First-principles data

| formula | space group | system | theory | remark | result | experiment |
|---|---|---|---|---|---|---|
| zinc-blende GaP | F-43m | ruthenium incorporated on the gallium sublattice, 1 in 27 | r2SCAN | - | lattice constant a 5.445 Å; mean distance from the doped site to its 4 nearest neighbours 2.275 Å; change in volume per atom -0.372 % | - |
| CoNb2 | - | thin film exposing the (101) face, about 10 Å thick | PBEsol | - | lattice constant a 6.050 Å; lattice constant b 7.811 Å; mean distance to the nearest neighbour 2.489 Å; height between the outermost atoms 8.042 Å | - |
| Ni3Pd3CoMn | P4mm | vanadium incorporated on the manganese sublattice, 1 in 4 | PBEsol | - | lattice constant a 3.696 Å; lattice constant c 7.233 Å; mean distance from the doped site to its 12 nearest neighbours 2.548 Å; change in volume per atom -0.317 % | - |
| FeNi3P2 | C2/c | - | r2SCAN | - | lattice constant a 6.945 Å; lattice constant b 11.08 Å; lattice constant c 4.861 Å; density 7.305 g/cm³; mean distance to the nearest neighbour 2.161 Å; β of the conventional cell 134.4 ° | - |
| CoTa8 | I4/mmm | - | r2SCAN | - | lattice constant a 9.633 Å; lattice constant c 3.321 Å; density 16.24 g/cm³; mean distance to the nearest neighbour 2.775 Å; shortest distance between two atoms 2.756 Å | - |
| Ga2Mn2S5 | P-3m1 | - | r²SCAN+rVV10 | not the ground state | lattice constant a 3.683 Å; lattice constant c 15.26 Å | a = 3.72 Å (295 K, powder XRD) |
| Ba2LaTaO6 | R-3 | Sb substituting for Ta, 1 in 4 | HSE06 | - | lattice constant a 6.135 Å; lattice constant c 14.80 Å; mean distance from the doped site to its 6 nearest neighbours 1.995 Å; change in volume per atom -0.114 % | - |
| IrBa2O4 | I4/mmm | calcium incorporated on the barium sublattice, 1 in 10 | r2SCAN | - | lattice constant a 3.993 Å; lattice constant c 13.26 Å; mean distance from the doped site to its 9 nearest neighbours 2.648 Å; change in volume per atom -1.552 % | - |